Computed values

compound	space group	system	experimental value	method	volume [Å³/atom]
LaRhGe₃	I4mm	(110) biaxial strain, ε = -1.5%	-	MACE-MPA-0 (machine-learned potential)	20
Pt2GeSi	Pmn21	-	-	PBE	16
BST50	R3m	(0001) biaxial strain, ε = +1.5%	-	PET-OMAD-S (machine-learned potential)	13
ZrTaGe₂	Immm	-	-	PBE	18
Ba₂SnTiO₆	P4/mmm	3 GPa	-	PET-OMat-S (machine-learned potential)	14
MgPbBi₂	P4/mmm	-	-	LDA	28
4H-SiC	P63mc	at 8 GPa	SiC (24-layer polytype, R3m) at ambient pressure: volume 10.37 Å³/atom (diffraction)	PBE	10
Cr2TiS4	C2/m	+2% uniaxial strain along [001]	-	PBEsol	16
ordered Hf₀.₇₅Zr₀.₂₅O₂	Cmmm	10 GPa	-	optB88-vdW	10
Ti₃PtSi₄	P2₁/m	+1.2% axial strain in the [100] direction	-	PET-MAD-S 1.6 (machine-learned potential)	15
CoNi₃Si₈	Cmmm	-	-	GFN1-xTB (tight binding)	15
zinc-blende hafnium nitride	-	-	HfN (Fm-3m): volume 11.53 Å³/atom (diffraction)	SevenNet-0 (machine-learned potential)	15